{"compound": "KNaMoF6", "space_group": "No. 163", "method": "r²SCAN+U", "magnetic polarization J [T]": 0.15}
{"compound": "LaRhPtP2", "space_group": "No. 129", "method": "r²SCAN", "bulk elastic modulus [GPa]": 154}
{"compound": "La2Au3ZnGa4", "space_group": "P-4m2", "method": "r²SCAN", "formation enthalpy [eV per atom]": -0.73}
{"compound": "Ca3Be2(HPO4)2(PO4)2·4H2O", "space_group": "No. 2", "method": "r²SCAN", "volume per atom [Å^3/atom]": 9.8, "observed": "volume 9.86 Å³/atom (diffraction)"}
{"compound": "NiVSe4", "space_group": "Cm", "method": "r²SCAN+rVV10", "elastic stiffness constant C44 [GPa]": 18.7, "elastic stiffness constant C55 [GPa]": 13.2, "elastic stiffness constant C66 [GPa]": 24.1, "elastic stiffness constant C15 [GPa]": -2.2, "elastic stiffness constant C25 [GPa]": -1.3, "elastic stiffness constant C35 [GPa]": -18.1}
{"compound": "KSeH", "space_group": "No. 160", "method": "r²SCAN+rVV10", "bulk elastic modulus [GPa]": 16}
{"compound": "ZrTaRu", "space_group": "No. 63", "method": "r²SCAN", "shear modulus G [GPa]": 90.0, "E [GPa]": 234, "Poisson ratio (ν)": 0.30, "crystallographic density Dx [g/cm^3]": 11.7, "bulk modulus of elasticity [GPa]": 195, "AU": 0.15}
{"compound": "Y5Ru4Sn", "space_group": "No. 123", "method": "r²SCAN", "R(450 nm) [%]": 42, "R(550 nm) [%]": 45, "R(633 nm) [%]": 53, "R(650 nm) [%]": 54}